Simulation summary

We ran PET-OMat-S+D3(BJ) (machine-learned potential) on SnPtS4 [P2/m] (remark: without LO-TO splitting) and found that its ω_max(Γ) is 336 1/cm.

When SnGe5 [Imm2] (+2.4% biaxial strain in the (100) plane) is calculated with GFN1-xTB (tight binding), the mean atomic volume is 26.1 A^3/atom.

Experiment gives InN (P63mc) a Vickers hardness of 11.2 GPa and a Debye temperature of 660 K (298 K). Experiment gives InN (P63mc) a C44 of 55 GPa (film, grazing-incidence inelastic x-ray scattering). We ran GFN1-xTB (tight binding) on wurtzite InN [P63mc] and found that its elastic stiffness constant C44 is 22.85 GPa, its VRH Poisson's ratio is 0.335, its Vickers hardness (empirical model) is 4.312 GPa, its isotropic aggregate V_P is 4.326 km/s, its transverse sound velocity v_t of the polycrystalline aggregate is 2.156 km/s and its elastic Debye temperature θ_D is 277.9 K.

We ran PBEsol on Zr5Al2C3 [R-3m] (+1% biaxial strain in the (0001) plane, other dimensions held) and found that its average nearest-neighbour interatomic distance is 2.437 Å, its shortest bond length from C to its first coordination sphere is 2.251 Å and its longest C–neighbour distance in the first coordination sphere is 2.381 Å.

When ordered Sn1.5Si3.5C [P3m1] (at 6 GPa) is calculated with PBEsol, the electronic DOS in a window of about ±0.4 eV centered on the Fermi energy is 0.244 states/eV per atom.

When ZnCd3Se4 [P-43m] is calculated with PBEsol+D3(BJ), the mean atomic volume is 25.7 A^3/atom.

When TaPb2CGe2 [P3m1] is calculated with PBEsol, the mean atomic volume is 21.8 A^3/atom.

We ran HSE06@PBE on ordered MoSe0.25Te1.75 [Pm] (+3% biaxial strain in the (001) plane, other dimensions held) and found that its calculated bandgap is 0.88 eV.

We ran PBE on HfSnS4 [Pc] and found that its directionally averaged hole effective mass (harmonic mean) is 0.588 m₀.

When NbWSe4 [P-6m2] (+2.4% biaxial strain in the (0001) plane) is calculated with GFN1-xTB (tight binding), the electronic DOS in a window of about ±0.2 eV centered on the Fermi energy is 0.810 states/eV per atom, the E_strain is 10.10 meV per atom and the mean biaxial stress (tension positive) is 3.456 GPa.

When C15 RbBi2 (-1% biaxial strain in the (001) plane) is calculated with PBE (remark: doubtful: the k-mesh, or the interpolation on it, may be too coarse), the electronic DOS in a window of about ±0.2 eV centered on the Fermi energy is 0.660 states/eV per atom.

We ran LDA on Cd2ZnSTe2 [Imm2] (+1% biaxial strain in the (001) plane) and found that its longest Cd–neighbour distance in the first coordination sphere is 2.739 Å and its strain component in the direction normal to (001) is -1.377 %.

We ran LDA on Ga4B2N3P3 [P3m1] (at 6 GPa) and found that its calculated bandgap is 0.00 eV.

When PtAgCu2 [Pmm2] is calculated with PBEsol, the mass density is 12.88 g/cm³, the average nearest-neighbour interatomic distance is 2.629 Å, the lattice parameter along the a axis is 2.767 Å, the b-axis length is 4.252 Å, the c lattice constant is 4.713 Å and the average of the 12 shortest interatomic distances from the Pt site is 2.685 Å.

We ran PBE+D3(BJ) on Cs2Ba2Cl3I3 [Pmmm] (on the lattice of Cs2Pb2Cl3I3) and found that its calculated lowest direct bandgap is 3.736 eV.

We ran PET-OMAD-S (machine-learned potential) on ordered CdS0.375Se0.625 [P2/m] (remark: without LO-TO splitting) and found that its ω_max(Γ) is 214 1/cm.